compound, symmetry, case, method, remark, result, experiment
AgIn5Te8, P-42m, -, r²SCAN+D3(BJ), -, theoretical largest spacing between adjacent energy levels near the Fermi level 0.760 eV; theoretical energy of the lowest unoccupied state relative to the highest occupied state 0.760 eV, band gap = 1.11 eV (optical)
delafossite CuO2Y, R-3m, "Ta_Y center, on 1 of 7 sublattice sites", HSE06, "doubtful: the moment doesn't fit the electron count, so bands are partly filled on this k-mesh", theoretical largest spacing between adjacent energy levels near the Fermi level 2.277 eV; theoretical energy of the lowest unoccupied state relative to the highest occupied state 0.000 eV; net spin magnetisation per cell 1.25 Bohr magnetons; largest on-site spin moment 0.803 Bohr magnetons, undoped CuO2Y (phase not stated): optical gap = 3.5 eV
NbRu2Cu, P4/mmm, "neutral Ru-on-Cu antisite, 32-atom cell", PBEsol, -, density of states within about 0.4 eV of the Fermi energy 0.876 states/eV per atom, -
CdHg2SeTe2, I-4m2, "vanadium-on-Cd substitution, on 1 of 5 sublattice sites", HSE06, -, theoretical energy of the lowest unoccupied state relative to the highest occupied state 0.077 eV; net spin magnetisation per cell 2.999 Bohr magnetons; largest on-site spin moment 2.678 Bohr magnetons, -
CaI6Sr2, C2/m, "isolated sheet, 2 monolayers", r²SCAN+D3(BJ), -, EA 2.67 eV, -
Ag2In3Sn2(110) surface, C2/m, film thickness 8.4 Å, LDA, doubtful: it includes the strain energy of another functional's geometry, surface energy 0.49 J m⁻², -
NiRh2Zn3, P-3m1, -, PBEsol, -, density of states within about 0.4 eV of the Fermi energy 0.567 states/eV per atom, -
Ge7Sn5, P3, "Bi_Sn center (next to 1 Ge and 3 Sn), on 1 of 15 sublattice sites", LDA, doubtful: it includes the strain energy of another functional's geometry, substitutional energy 0.62 eV, -
AlAs4Ga6Sb3, P1, "P_As center (site 2 of 4), on 1 of 8 sublattice sites", r²SCAN+D3(BJ)+SOC, doubtful: it includes the strain energy of another functional's geometry, substitutional energy -0.03 eV, -
O6SbTeTl, P312, "neutral Va_O center, 27-atom supercell", r2SCAN, -, mean outward relaxation of the nearest neighbours around the defect 0.074 angstrom; maximum atomic displacement in the host lattice 0.438 angstrom, -
CoRh, -, "thin (110)-oriented layer, ~9 Å slab cut parallel to {100} of the cubic parent structure, with Nb occupying the outermost Co sites", MS-B86bl, -, work function φ 4.68 eV, -
Ti3Co2Si3, Cmcm, -, HSE06, -, density of states within about 0.4 eV of the Fermi energy 0.479 states/eV per atom, -
AsB5N2P2, I-4m2, -, HISS, -, theoretical largest spacing between adjacent energy levels near the Fermi level 1.566 eV; theoretical energy of the lowest unoccupied state relative to the highest occupied state 1.566 eV, -
Ba2SrAu6, P-31m, "neutral Ba vacancy, 27-atom cell, from the pure elements", mBEEF, doubtful: it includes the strain energy of another functional's geometry, formation enthalpy 3.36 eV, -
La2LuO6Y, R3, "neutral O_i center, 30-atom supercell", HSE06, -, maximum atomic displacement in the host lattice 0.959 angstrom, -
cubic Laves phase YCo2, Fd-3m, "Sr substituting for Y, 6.25% Sr", PBEsol, -, density of states within about 0.4 eV of the Fermi energy 1.210 states/eV per atom; near-EF spin polarization -55.10 %; net spin magnetisation per cell 30.49 Bohr magnetons; largest on-site spin moment 1.204 Bohr magnetons, -